HSE06 run on Nb4W (space group I4/m), +1.5% biaxial strain in the (001) plane (remark: doubtful: the k-mesh, or the interpolation on it, may be too coarse; without LO-TO splitting) finished: highest-frequency Γ mode without LO–TO splitting = 223 1/cm
mBEEF run on Mg₂Sr₃BaAs₄ (space group Cm, #8) finished: E_form = -1.2 eV atom⁻¹
HSE06 run on chalcopyrite silver aluminum selenide finished: calculated energy gap = 2.3 eV; vs measured: band gap 2.55 eV
LDA run on potassium hexafluoroarsenate (KAsF₆) (space group R3̄, #148), [0001] axis strained uniaxially by +3% finished: strain-induced change in total energy = 2.266 meV per atom, uniaxial stress σ (positive in tension) = 1.803 GPa
HSE06 run on RuLaBa₂O₆ (space group P1̄, #2), (100)-plane biaxial strain: +0.5% (remark: not the ground state) finished: maximum site-projected spin moment = 1.889 Bohr magnetons, strain-induced change in total energy = 0.424 meV per atom, mean in-plane stress σ∥ (positive = tensile) = 0.890 GPa; vs measured: unstrained RuLaBa2O6 (P-1): ordered moment 1.96 μB (powder, for Ru, neutron diffraction)
HSE06 run on silver aluminum sulfide (AgAlS₂) (space group R3̄m, #166) finished: calculated smallest direct gap = 3.201 eV; vs measured: AgAlS2 (I-42d): band gap 3.19 eV (the energy of the direct band-edge exciton, at 300 K, by thermoreflectance spectroscopy, on a single crystal)
HSE06+BSE run on monoclinic hafnium oxide (space group P2₁/c, #14) finished: 589 nm refractive index with excitonic contributions included = 2.219; vs measured: HfO2 (monoclinic, P21/c): refractive index 2.01 (film, at 550 nm, spectroscopic ellipsometry)
PET-MAD-S 1.6 (machine-learned potential) run on AlCuPt₂ (space group Cmmm, #65) finished: E_form = -0.7 eV atom⁻¹